When ZnBi2O6 (space group P4_2/mnm, #136) is calculated with PBE, the lattice constant a is 4.939 Å, the lattice constant c is 9.952 Å, the density is 7.925 g/cm³ and the mean distance to the nearest neighbour is 2.118 Å. Experiment gives it a = 4.841, c = 9.751 Å (trirutile, X-ray diffraction). We ran PET-OMat-S+D3(BJ) (machine-learned potential) on W4Se5Te3 (space group P3m1, #156) (-0.75% uniaxial strain along [1-100]) and found that its volume is 21.5 Å³/atom. We ran r2SCAN on InAlPSb (space group R3m, #160) (-1% biaxial strain in the (0001) plane) and found that its lattice constant a is 4.234 Å, its lattice constant c is 20.94 Å, its density is 4.514 g/cm³, its mean distance to the nearest neighbour is 2.481 Å, its shortest distance from P to its first shell of neighbours is 2.357 Å and its longest distance from P to its first shell of neighbours is 2.584 Å. We ran PBE on Pt4GeSi3 (space group Pm, #6) and found that its shortest distance from Pt to its first shell of neighbours is 2.419 Å and its longest distance from Pt to its first shell of neighbours is 3.034 Å. We ran AM05 on Ta4WZr2C7 (space group Cm, #8) and found that its calculated band gap is 0.00 eV. We ran PBE on Sc4Fe2InAl (space group Pmmm) (+2.4% biaxial strain in the (010) plane) and found that its volume is 18.7 Å³/atom. When HfNb (space group R-3m, #166) is calculated with PBEsol, the density is 11.45 g/cm³, the mean distance to the nearest neighbour is 3.020 Å, the lattice constant a is 3.041 Å, the lattice constant c is 14.74 Å and the shortest distance from Nb to another atom is 3.020 Å. We ran MACE-MPA-0 (machine-learned potential) on B3Sb2As (space group Imm2, #44) (+1.5% biaxial strain in the (001) plane) and found that its energy relative to the unstrained cell is 3.547 meV/atom and its mean in-plane stress, positive in tension is 2.234 GPa. We ran non-SCC DFTB+LJ (tight binding) on w-BN (space group P6_3mc, #186) (remark: doubtful: it includes the strain energy of another functional's geometry) and found that its energy relative to the P63/mmc structure is 391.4 meV/atom. When Ta3Te2Se (space group P-6m2, #187) is calculated with PBEsol, the calculated band gap is 0.00 eV. When PbCl2 (space group P42/mnm) is calculated with PBEsol, the calculated band gap is 2.85 eV. In experiments on PbCl2 (Pnma), the band gap is 4.86 eV (probably a direct gap, at an unstated temperature, from optical spectra, on microcrystals embedded in NaCl). We ran PBE on HfWZr2Si4 (space group Pm, #6) and found that its density of states within about 0.2 eV of the Fermi level is 0.483 states/eV per atom. When AlBN2 (space group P-6m2, #187) is calculated with GW (G0W0@PBEsol), the calculated smallest direct gap is 3.988 eV. We ran PET-OMat-S (machine-learned potential) on Al4As3Sb (space group Pmm2, #25) and found that its volume is 25.1 Å³/atom. When MnZnTe2 (space group R3m, #160) is calculated with r2SCAN (remark: not the ground state), the calculated band gap is 0.39 eV. Measurements on MnZnTe2 (alloy, F-43m) find an optical gap of 2.0 eV (UV-vis-NIR absorption edge). When TlInP2 (space group R3m, #160) (-1% biaxial strain in the (11-20) plane) is calculated with PBE, the strain normal to the (11-20) plane is 0.680 %. We ran MACE-MPA-0 (machine-learned potential) on Ga3AlB2N6 (space group Cm, #8) and found that its volume is 13.2 Å³/atom. When In3Al2P5 (space group I-4m2) is calculated with PBEsol, the volume is 23.3 Å³/atom. We ran HSE06 on cubic SrTiO3 (space group Pm-3m, #221) (+1.6% biaxial strain in the (001) plane) and found that its calculated smallest direct gap is 3.556 eV. When unstrained SrTiO3 (cubic perovskite, Pm-3m) is measured, the smallest direct gap is 3.75 eV. When simple cubic Bi (space group Pm-3m, #221) is calculated with PBEsol+D3(BJ), the volume is 32.1 Å³/atom. As measured, Bi (R-3m) has a volume of 35.38 Å³/atom (diffraction). When WNb2CN2 (space group C2, #5) is calculated with PBEsol, the volume is 10.6 Å³/atom. We ran PBEsol on ZrTiSi2 (space group P21/m) (-4.5% biaxial strain in the (100) plane) and found that its volume is 15.0 Å³/atom. When TiSnS4 (space group Imma, #74) is calculated with PET-OMAD-S (machine-learned potential) (remark: without LO-TO splitting), the highest zone-center phonon frequency is 348 cm-1. We ran r2SCAN on NbW2MoSi8 (space group Cmmm, #65) (-1.5% biaxial strain in the (100) plane) and found that its volume is 13.3 Å³/atom.